[r2SCAN] Rb3Mo2Cl9 in R3m, rhombohedral: density = 3.30 g/cm³, cohesive energy = 3.52 eV/atom
[r2SCAN] TlCr3V2Se8 in C2/m, monoclinic: formation energy = -0.86 eV/atom
[r2SCAN] VCrB4 in R3m, rhombohedral: calculated band gap = 0.00 eV
[r2SCAN+U] Mg2MnCrO6 in R3, rhombohedral: volume = 9.5 Å³/atom
[r2SCAN+U] Cr4O5(OH)3 in Pm, monoclinic (remark: the magnetic order is undecided): net magnetic moment = 0.73 μB/atom
[r2SCAN] MnO2 in Fddd, orthorhombic: volume = 10.4 Å³/atom; vs measured: MnO2 (P42/mnm): volume 9.25 Å³/atom (diffraction)
[r2SCAN] Mg2Re2Si2C in I4/mmm, tetragonal: net magnetic moment = 0.05 μB/atom
[r2SCAN+rVV10] AcSe in P63/mmc, hexagonal: net magnetic moment = 0.00 μB/atom
[r2SCAN+rVV10] Cs2LiScCl6 in R-3m: volume = 26.8 Å³/atom; vs measured: volume 27.66 Å³/atom (diffraction)
[r2SCAN] LaFePt4 in Cmmm: volume = 18.2 Å³/atom
[r2SCAN] KCeSe4 in P4/nbm, tetragonal: density = 4.79 g/cm³, energy above competing phases = 24 meV/atom, cohesive energy = 3.86 eV/atom
[r2SCAN+rVV10] La3WN5 in I4/mcm, tetragonal: density = 7.91 g/cm³, energy above competing phases = -22 meV/atom, cohesive energy = 6.51 eV/atom